Computed values

formula & space group & case & functional & result & measured \\
\hline
Pb$_2$CGe & R3m, No. 160 & (11$\bar{2}$0)-oriented surface, d$_{slab}$ = 4.0 Å & DFT-PBEsol & surface formation energy 0.47 J/m2 & - \\
LaPd$_2$Ge$_2$ (lanthanum palladium germanide) & Fmmm, No. 69 & aluminum-for-germanium substitution, +1.6% biaxial strain in the (110) plane (indexed on the ordered cell), 25% Al doping & DFT-PBE & cell length a 6.101 angstrom; length of lattice vector b 6.339 angstrom; cell length c 10.36 angstrom; average nearest-neighbor distance at the 5-coordinate dopant site 2.538 angstrom; volumetric strain based on volume per atom -0.362 % & - \\
IrPtSi$_2$ (iridium platinum silicide) & Pmc2$_1$, No. 26 & (010)-oriented surface, d$_{slab}$ = 6.0 Å & optB88-vdW & calculated energy gap 0.00 eV & - \\
MnP-type PtGe & - & (100)-oriented surface, d$_{slab}$ = 11.5 Å & DFT-PBEsol & work function 4.86 eV & - \\
montroydite (HgO) & Pnma & - & PBE+D3(BJ) & calculated max. energy gap near E$_F$ 1.320 eV; calculated energy gap between occupied and unoccupied states 1.320 eV & band gap 2.2 eV (at an unstated temperature) \\
LaNi$_2$Si (lanthanum nickel silicide) & R$\bar{3}$m, No. 166 & neutral silicon vacancy defect, 32-atom supercell & DFT-r2SCAN & mean density of states in a window of roughly ±0.4 eV centred on E$_F$ 0.698 states/eV per atom & - \\
ScAlO$_3$ (scandium aluminum oxide) & R$\bar{3}$c, No. 167 & - & revPBE & electron effective mass m* 2.07 m0 & - \\
Zn$_3$SeTe$_2$ & P3m1, No. 156 & - & DFT-PBE & electron effective mass m* 0.08 m0 & - \\